DFT results

LC-ωPBE gives HgMg5Se4Te2 (P3m1) a calculated minimum direct energy gap of 6.031 eV.
GGA-PBEsol gives ordered Hf0.5Ti0.5GeO4 (I-4) ((001) plane strained biaxially by -0.8%) a calculated minimum direct energy gap of 2.738 eV.
HSE06+D3 predicts that Br3S (Cm) has a calculated minimum direct energy gap of 2.319 eV.
HSE06 gives Mg4Ge4Te3SSe4 (P1) a calculated minimum direct energy gap of 1.745 eV.
HSE06@PBE predicts that Al2N4SnZn (Pm) has a calculated minimum direct energy gap of 2.206 eV.
When Cl2Hg (Pnma) is measured, the band gap is 4.4 eV. r2SCAN+D3(BJ) predicts that Cl2Hg (P-3m1) (remark: doubtful: two programs disagree under rev-vdW-DF2) has a calculated minimum direct energy gap of 2.637 eV.
PBE0 predicts that AsFCl2 (Cm) (at 2 GPa) has a calculated minimum direct energy gap of 5.059 eV.
HSE06 gives In2N4SnZn (Pm) a calculated minimum direct energy gap of 0.666 eV and a m_h* (harmonic average over directions) of 0.250 m_0.
GGA-PBEsol predicts that ordered Mg0.5Hg0.25Zn0.25S (I-42m) (strained +1.5% in shear between [100] and [001]) has a calculated minimum direct energy gap of 1.672 eV.
As measured, La2O3 (C-form, Ia-3) has an optical gap of 5.6 eV (film, onset of strong absorption, UV absorption edge). HSE06 gives A-type La2O3 (strained +5.4% in shear between [11-20] and [1-100]) a calculated minimum direct energy gap of 5.443 eV, an E(ε) − E(0) of 6.567 meV per atom and a τ of 2.382 GPa.
HSE06+D3(BJ) predicts that 1T-GeS2 (P-3m1) has a calculated minimum direct energy gap of 2.098 eV.
HSE06 predicts that Na2BaSrB2O6 (Cm) (-1% biaxial strain in the (100) plane) has a calculated minimum direct energy gap of 5.472 eV, a m_h* (harmonic average over directions) of 2.292 m_0, an E(ε) − E(0) of 1.334 meV per atom and a mean biaxial stress (tension positive) of -1.474 GPa.
As measured, ZnIn2Se4 (alloy, I-42m) has a smallest direct gap of 1.82 eV. B3LYP gives ZnIn2Se4 (P-42m) a calculated minimum direct energy gap of 1.922 eV.
GGA-PBEsol gives BrCl3Fr3K (Amm2) a calculated minimum direct energy gap of 4.073 eV.
HSE06 predicts that CuLa3S7Zr (P6_3) ((10-10) plane strained biaxially by +2.4%, remaining dimensions unchanged) has a calculated minimum direct energy gap of 2.963 eV, a m_h* (harmonic average over directions) of 1.355 m_0, an E(ε) − E(0) of 9.890 meV per atom and a mean biaxial stress (tension positive) of 2.629 GPa.
evGW0@r2SCAN predicts that ordered Cs0.5Rb0.5O (C2/c) has a calculated minimum direct energy gap of 4.029 eV.
Experimentally, CuCNS (rhombohedral beta-CuCNS, R3m) has a smallest direct gap of 3.84 eV (film, UV-vis absorption). HSE06 predicts that beta-CuCNS (R3m) (-1% biaxial strain in the (10-10) plane) has a calculated minimum direct energy gap of 3.550 eV.
In the lab, NSc (rock-salt, Fm-3m) shows a smallest direct gap of 2.1 eV. r²SCAN gives NSc (P4_2/mnm) a calculated minimum direct energy gap of 2.616 eV.
LDA gives Se2Si (P2_1/c) a calculated minimum direct energy gap of 2.304 eV.
rev-vdW-DF2 predicts that CF5NS2 (P-1) has a calculated minimum direct energy gap of 2.825 eV.
r2SCANh predicts that SrOs2O6 (P63/mcm) (remark: doubtful) has a calculated minimum direct energy gap of 0.481 eV.
Experiment gives BaO3Ti (Pm-3m) a band gap of 3.41 eV (thermal gap from high-temperature equilibrium conductivity (above 600 C), conductivity minimum vs PO2). PBEsol0 gives cubic BaO3Ti a calculated minimum direct energy gap of 3.947 eV.
MVS predicts that AgCaSb (Pnma) ((001) plane strained biaxially by +1%) has a calculated minimum direct energy gap of 0.879 eV.
PBE0 predicts that AgC6F5 (Cmcm) has a calculated minimum direct energy gap of 5.425 eV.